DFT results

crystal, symmetry, system, method, result, lab value
tetragonal TiAuAl2, #123, (212) facet, r2SCAN+rVV10, work function 4.4 eV, -
triclinic Zr48TiSi15, #1, -, DFT (r2SCAN), volume 21 Å³ per atom, -
Y3SiS2, Immm, (001) surface, r2SCAN+rVV10, surface energy 1.2 J/m², -
tetragonal Ac2HgS4, #122, -, DFT (r2SCAN), density 5.91 g/cm³; energy above competing phases 81 meV/atom; cohesive energy 4.56 eV/atom, -
triclinic Li5Ni3Ti2O10, #2, -, r2SCAN+U, energy of formation -2.3 eV per atom, -
monoclinic Hf2Zr2N3, #12, "neutral nitrogen monovacancy, N-rich chemical potentials", DFT (r2SCAN), defect formation energy 3.8 eV, -
tetragonal LiBa7W8O32, #82, -, B3LYP, computed band gap 0.0 eV, -
rhombohedral LiIn2S3Br, #166, -, r2SCAN+rVV10, volume 23 Å³ per atom, -
hexagonal Cu3Si, #194, -, DFT-PBEsol, bulk modulus 168 GPa, -
CaYCu4Si4, P4/mmm, -, DFT-PBEsol, density 5.32 g/cm³; energy above competing phases -2 meV/atom; states at Fermi level 0.25 per eV per atom, -
Sc8CN3, R-3m, -, DFT (r2SCAN), density 3.50 g/cm³; energy above competing phases 25 meV/atom; cohesive energy 5.74 eV/atom; states at Fermi level 0.59 per eV per atom, -
rhombohedral Lu2AsTe, #166, (10-17) facet, r2SCAN+rVV10, work function 3.5 eV, -
triclinic La8Ga7MoO24, #2, -, hybrid DFT (HSE06), largest atomic moment 1.59 μB; magnetisation 0.07 T; lead of parallel spins over the best other order -1 meV per magnetic atom, -
monoclinic Cu2ZnSiTe3S, #8, silicon-site vanadium, "r2SCAN, against HSE06's band edges", "defect's acceptor level, above the valence-band top 0.55 eV; defect's deepest level, from the nearer band edge 0.55 eV; peak of the defect's emission 0.47 eV; defect's classical barrier to capture 0.65 eV", -
tetragonal PbBi8Ge5O24, #82, -, DFT (r2SCAN), density 7.24 g/cm³; energy above competing phases 25 meV/atom; cohesive energy 4.36 eV/atom, -
La3YO6, R-3, interstitial Cu, "r2SCAN, against HSE06's band edges", "defect's donor level, below the conduction-band bottom 1.09 eV; defect's acceptor level, above the valence-band top 4.29 eV; defect's deepest level, from the nearer band edge 1.27 eV", -
CaBi4O9, P2/c, -, DFT (r2SCAN), energy of formation -1.4 eV per atom, -
triclinic (H3O)2HfF6, #2, non-spin-polarized, r2SCAN+rVV10, density 3.61 g/cm³; cohesive energy 4.37 eV/atom, -
rhombohedral TiNb4Mo3, #166, -, DFT (r2SCAN), mean surface energy of the equilibrium shape 2.62 J/m²; flatness of the equilibrium shape 1; elongation of the equilibrium shape 1; sphericity of the equilibrium shape 0.96; formation energy of a 5 nm particle 0.245 eV per atom, -
olivine Mg2SiO4, -, non-spin-polarized, DFT (r2SCAN), volume 10 Å³ per atom, "Mg2SiO4 (Pnma): volume = 10.31 Å³/atom (77 K, diffraction)"
triclinic Ag16Cu8OsO4(PO4)7, #1, -, hybrid DFT (HSE06), computed band gap 1.3 eV, -
ScHf5N4, C2/m, "neutral N vacancy, N-rich", DFT (r2SCAN), defect formation energy 4.2 eV, -
olivine-type NaHoGeO4, -, -, DFT (r2SCAN), shear modulus 51 GPa; Young's modulus 130 GPa, -
orthorhombic Sc3SeS2, #71, anion: S, DFT (r2SCAN), energy of hydrolysis to H2S -2.01 eV per H₂O, -
orthorhombic ordered Sb2Te1.5S1.5, #26, -, r2SCAN+rVV10, density 5.58 g/cm³; energy above competing phases 44 meV/atom; cohesive energy 2.97 eV/atom, -
NiAuIn2, Fm-3m, -, DFT (r2SCAN), shear modulus 10 GPa; Young's modulus 30 GPa, -
tetragonal Pd8Se, #139, (301) facet, DFT (r2SCAN), surface energy 1.2 J/m², -
monoclinic Ag4ZrTe4, #10, -, r2SCAN+rVV10, energy of formation -0.3 eV per atom, -
orthorhombic ScMnPt2, #47, -, DFT (r2SCAN), energy of formation -1.0 eV per atom, -
Mg2Ag6In, P42/mnm, -, DFT (r2SCAN), density 8.30 g/cm³; energy above competing phases 8 meV/atom; cohesive energy 2.68 eV/atom; states at Fermi level 0.28 per eV per atom, -
tetragonal Mg5Hf3, #123, -, DFT (r2SCAN), energy of formation 0.0 eV per atom, -
wolframite-type InNbO4, -, (010) facet, the study of adsorption in HSE06 (starting from r2SCAN's structures), adsorption energy of H by HSE06 0.31 eV, -